Simulation summary

Compound, Symmetry, System, Theory, Result, measured
Al3 Sc12 Ti1, "P4/mmm, No. 123", "lanthanum substitutional on scandium (La(Sc)) (site 1 of 5), 1 in 24", r²SCAN, a-axis length 4.430 Å; c 18.10 Å; ⟨d⟩ from the doped site to its 12 NNs 3.203 Å; lattice volume change on a per-atom basis 1.035 %, -
In3 Sc12 Zr1, "P4/mmm, No. 123", "zinc substitutional on indium (Zn(In)) (site 2 of 2), 1 in 6", r²SCAN, a-axis length 4.507 Å; c 18.31 Å; ⟨d⟩ from the doped site to its 12 NNs 3.174 Å; lattice volume change on a per-atom basis -1.008 %, -
Al3 Mn1 Y1, "Pm-3m, No. 221", -, r²SCAN, a-axis length 4.516 Å; density ρ 4.052 g/cm³; mean nearest-neighbour (NN) spacing 2.445 Å; mean bond length at the Y site for 12-fold coordination 3.194 Å, -
Ga3 In4 P7, "R3m, No. 160", "arsenic substitutional on phosphorus (As(P)) (site 7 of 7), 1 in 21", r²SCAN, a-axis length 4.043 Å; c 69.68 Å; ⟨d⟩ from the doped site to its 4 NNs 2.583 Å; lattice volume change on a per-atom basis 0.504 %, -
In1 Sn1 Zn1, "F-43m, No. 216", "lithium substitutional on zinc (Li(Zn)), 1 in 8", r²SCAN, a-axis length 6.594 Å; ⟨d⟩ from the doped site to its 8 NNs 2.810 Å; lattice volume change on a per-atom basis -0.938 %, -
SC16 GaAs, -, "beryllium substitutional on gallium (Be(Ga)), 1 in 32", r²SCAN, a-axis length 6.936 Å; ⟨d⟩ from the doped site to its 4 NNs 2.325 Å; lattice volume change on a per-atom basis -1.107 %, -
Ga6 La1 Sc1, "P4/mmm, No. 123", -, r²SCAN, a-axis length 4.283 Å; c 8.507 Å, -
NaReF6, Fm-3m, -, r²SCAN, a-axis length 8.304 Å, a = 8.18 Å (powder X-ray diffraction)
Ge1 Ir1 P1, "Pmn2_1, No. 31", -, r²SCAN, a-axis length 2.905 Å; b lattice parameter 5.387 Å; c 6.102 Å; density ρ 10.29 g/cm³; mean nearest-neighbour (NN) spacing 2.358 Å; minimum interatomic distance 2.349 Å, -
Cu1 Er1 Si1, "P6_3/mmc, No. 194", -, PBEsol, a-axis length 4.093 Å; c 7.375 Å, "a = 4.129, c = 7.299 Å (diffraction)"
WSi2, Cmcm, -, r²SCAN, a-axis length 3.211 Å; b lattice parameter 12.28 Å; c 4.158 Å; density ρ 9.726 g/cm³; mean nearest-neighbour (NN) spacing 2.585 Å; mean bond length at the Si site for 10-fold coordination 2.633 Å, WSi2 (I4/mmm): density = 9.86 g/cm³
CaC2N2S2, C2/c, -, r²SCAN, a-axis length 9.757 Å; b lattice parameter 6.402 Å; c 7.763 Å; conventional unit-cell parameter β 90.33 degrees, "a = 9.617, b = 6.424, c = 7.872 Å (single crystal, single-crystal diffraction, on the paper's own axes)"